Calculated properties

TcRu2Si2 [I4mm] by linear response in r²SCAN → λ$_{e}$-ph 0.67
Zn2NI [I-42d] by r2SCAN → theoretical energy gap 2.12 eV
K2Ge(OH)6 [R-3] by r2SCAN → mean atomic volume 9.7 Å3/atom
olivine-type CoLiPO$_{4}$ by r²SCAN+U → net spin moment 0.00 μB per atom; vs observed: saturation moment per atom 0.5143 μB (olivine, orthorhombic, along b, pulsed-field magnetization)
wurtzite MnO [P63mc] by r2SCAN → net spin moment 0.00 μB per atom
Cu$_{6}$NaSe$_{4}$ [R$\bar{3}$m] by r²SCAN+rVV10 → transparency bandwidth above the lowest plasmon energy 0.00 eV, width of the energy window where the principal components of Re ε differ in sign 0.10 eV, C* 11, L* value 62, CIELAB red–green component -1, CIELAB b* 11
Mo$_{2}$AlRbO$_{8}$ [P$\bar{3}$m1] by HSE06 → mean atomic volume 17.2 Å3/atom
BiLuI$_{3}$Br$_{3}$ [R3] by r²SCAN+D4 → mean atomic volume 39.3 Å3/atom
Mn$_{2}$BaSb$_{2}$ [P$\bar{3}$m1] by r2SCAN → largest local moment 4.28 μB, magnetization 0.00 T, ferromagnetic stabilization energy relative to the lowest competing magnetic order -195 meV per magnetic atom; vs observed: Mn2BaSb2 (I4/mmm): ordered moment 3.83 μB (for Mn, at 6 K, by neutron diffraction, on a single crystal)
Cu3SbS3 [R3m], element: Cu by PET-OMAD, harmonic (on a structure that the potential relaxed and DFT didn't) → frequency of the softest zone-centre optic mode with a machine-learning interatomic potential (negative when imaginary) 59 cm⁻¹, highest Γ-point phonon frequency without LO-TO splitting (machine-learning potential) 379 cm⁻¹, lowest phonon frequency at cell-doubling wavevectors from a machine-learning potential (negative if imaginary) 34 cm⁻¹, largest imaginary phonon frequency from a machine-learning potential (given as negative, 0 if none) 0 cm⁻¹, highest phonon frequency from a machine-learned interatomic potential 392 cm⁻¹, first moment of the normalised phonon DOS from a machine-learned potential 191 cm⁻¹
NiCoSi$_{4}$ [P4/mmm] by isotropic Eliashberg theory in PBEsol → isotropic Eliashberg T$_{c}$ 0.0 K
Th2SbN2 [I4/mmm] by r²SCAN+rVV10 → net spin moment 0.00 μB per atom